{"formula": "hexagonal SrCo2Al9", "sg": "P6/mmm, no. 191", "xc": "DFT (r2SCAN)", "volume [Å³ per atom]": 17.3}
{"formula": "Pb2(CO3)(SeO3)", "sg": "R3m", "xc": "r2SCAN+rVV10", "volume [Å³ per atom]": 14.3}
{"formula": "antiperovskite Sc3InN", "experiment": "volume 17.60 Å³/atom (diffraction)", "xc": "DFT (r2SCAN)", "volume [Å³ per atom]": 17.7}
{"formula": "CaCdSb2", "sg": "P21/m", "xc": "r2SCAN+rVV10", "volume [Å³ per atom]": 27.2}
{"formula": "LaAu2ThN2", "sg": "P4mm", "xc": "DFT (r2SCAN)", "volume [Å³ per atom]": 21.6}
{"formula": "Li4Zn(CN2)C", "sg": "P-6m2", "xc": "DFT (r2SCAN)", "volume [Å³ per atom]": 10.8}
{"formula": "orthorhombic NaCuS", "sg": "Pnma, no. 62", "xc": "r2SCAN+rVV10", "volume [Å³ per atom]": 21.7}
{"formula": "hexagonal Li2ScBe3Si3", "sg": "P-6m2, no. 187", "xc": "DFT (r2SCAN)", "volume [Å³ per atom]": 13.4}
{"formula": "cubic SrAlTcO6", "sg": "F-43m, no. 216", "xc": "DFT (r2SCAN)", "volume [Å³ per atom]": 11.8}
{"formula": "hexagonal Cs2Mo3S3", "sg": "P-6m2, no. 187", "xc": "r2SCAN+rVV10", "volume [Å³ per atom]": 25.1}
{"formula": "monoclinic ThC2", "experiment": "volume 14.69 Å³/atom (diffraction)", "xc": "r2SCAN+rVV10", "volume [Å³ per atom]": 15.5}
{"formula": "cubic LiThRuSn", "sg": "F-43m, no. 216", "xc": "DFT (r2SCAN)", "volume [Å³ per atom]": 19.8}